Calculated properties

Zn$_2$GeO$_4$ (space group #55); r²SCAN+rVV10; atomic volume: 9.7 Å³ per atom; vs lab value: Zn2GeO4 (R-3): volume 13.41 Å³/atom (diffraction)
Tl$_2$PtBr$_5$Cl (space group #107); r²SCAN (remark: doubtful); m$_h$* (harmonic average over directions): 1.149 m_0
PtSb2 (space group Fm-3m); GGA-PBEsol; E$_f$: -0.28 eV per atom; vs lab value: PtSb2 (Pa-3): formation enthalpy -161 kJ/mol (at 298 K, by direct synthesis calorimetry)
BaCa$_4$Cd (space group #123), under biaxial strain of +3% in the (001) plane; PET-OMAD-S (machine-learned potential); atomic volume: 39.2 Å³ per atom
HfInSn (space group #63); vdW-DF-cx (remark: doubtful: it includes the strain energy of another functional's geometry); E$_f$: -0.26 eV per atom
CaV$_2$O$_6$ (space group #12), under biaxial strain of -1.5% in the (001) plane; r²SCAN; cell parameter along the b axis: 3.581 Å; lattice parameter c: 7.219 Å; density: 3.150 g/cm³; avg. NN distance r$_{NN}$: 1.770 Å; minimum first-shell coordination distance d$_{min}$ of O: 1.621 Å; longest O–X distance (X = first-shell neighbor): 2.006 Å; vs lab value: CaV2O6 (C2/m): a = 10.049, b = 3.671, c = 7.033 Å (powder XRD, on the paper's own axes)
BaB$_2$SiS$_6$ (space group #1); DSH; calculated E$_g$ (direct): 4.444 eV
GaAlNP (space group #115); HSE06; incompressibility: 128 GPa
Ta (space group Im-3m), +2.4% uniaxial strain along [111]; AM05+SOC; atomic volume: 17.7 Å³ per atom; vs lab value: unstrained Ta (Im-3m): volume 18.06 Å³/atom (diffraction)
MoGaOBr$_4$ (space group #5); rVV10; magnetization M: 0.14 μB per atom
ReRh2 (space group Cmcm), at 2.5 GPa; r²SCAN+SOC; atomic volume: 13.8 Å³ per atom
Rb$_2$MgI$_3$Cl (space group #71); r²SCAN; calculated energy gap: 3.88 eV
Rb$_2$Ca$_2$AsSb (space group #99); HSE06; calculated energy gap: 2.02 eV
Ca$_2$LaLu (space group #99); PET-OMat-S (machine-learned potential); elastic stiffness coefficient c$_{44}$: 16.06 GPa; ν (Hill average): 0.277; speed of sound (longitudinal, polycrystalline): 2.973 km s⁻¹; aggregate shear-wave velocity V$_S$: 1.650 km s⁻¹; Debye temperature from elastic wave velocities: 163.7 K
Ba4CaTe5 (space group R-3m); GGA-PBEsol; Debye temperature from elastic wave velocities: 184.4 K
β′-TiNi$_2$Al; GGA-PBEsol; DOS within ~0.2 eV of E$_F$: 0.855 states/eV per atom; ⟨v$_F$⟩: 2.895 10⁵ m/s
PbBe3TeSSe2 (space group Cm); MACE-MPA-0 (machine-learned potential) (remark: without LO-TO splitting); highest-frequency Γ mode without LO–TO splitting: 450 1/cm
MgSiF$_6$ (space group #225); LDA; atomic volume: 11.9 Å³ per atom
HfTiZnGa (space group #119); r²SCAN; unit-cell parameter a: 4.144 Å; lattice parameter c: 7.732 Å; density: 9.040 g/cm³; avg. NN distance r$_{NN}$: 2.834 Å
V$_2$CO (space group #141), lattice parameters set to Ti$_2$CO values; PBEsol+DMFT; largest persistent d-electron local moment in the paramagnet: 0.617 Bohr magnetons; largest instantaneous d-shell magnetic moment: 1.878 Bohr magnetons; mass enhancement m*/m: 1.866
hexagonal FeGe (space group P6/mmm); vdW-DF-cx; magnetization M: 0.66 μB per atom; vs lab value: FeGe (cubic B20, P213): saturation moment per atom 0.5 μB
Ti (space group #191), -0.75% uniaxial deformation along [0001]; GFN1-xTB (tight binding); strain energy: 0.261 meV per atom; uniaxial stress (tension positive): -1.611 GPa
Li$_2$ZnGeTe$_4$ (space group #121); GGA-PBEsol; electron effective mass: 0.21 m_0
IrCu$_4$Al$_5$ (space group #83); OFR2; DOS within ~0.2 eV of E$_F$: 0.244 states/eV per atom
K2CdSiSe4 (space group I-42m); rSCAN; calculated E$_g$ (direct): 1.819 eV
LiBaBi (space group #187); PET-MAD-S 1.6 (machine-learned potential); elastic stiffness coefficient c$_{44}$: 15.99 GPa; ν (Hill average): 0.186; speed of sound (longitudinal, polycrystalline): 2.952 km s⁻¹; aggregate shear-wave velocity V$_S$: 1.833 km s⁻¹; Debye temperature from elastic wave velocities: 186.0 K
MgZnTe$_2$ (space group #26), under biaxial strain of +2.4% in the (100) plane; r²SCAN; strain energy: 8.693 meV per atom; average in-plane normal stress (+ tensile, − compressive): 1.846 GPa
RbMgAgTe$_2$ (space group #119), uniaxial ε_[001] = +1%, ε$_⊥$ = 0; GW (G₀W₀@HSE06); calculated energy gap: 2.80 eV
Mg$_4$LaY (space group #216), under biaxial strain of -3% in the (110) plane; HSE06; atomic volume: 26.2 Å³ per atom
K2GeSeTe (space group P21/m); LDA; electron effective mass: 0.28 m_0
In$_4$GaP$_5$ (space group #82), -4.5% uniaxial deformation along [100]; LDA; atomic volume: 23.4 Å³ per atom
zircon-type LuPO$_4$ (space group #141), -3% uniaxial deformation along [001]; HSE06; calculated E$_g$ (direct): 8.220 eV; vs lab value: unstrained LuPO4 (I41/amd): band gap 8.27 eV (approximate value)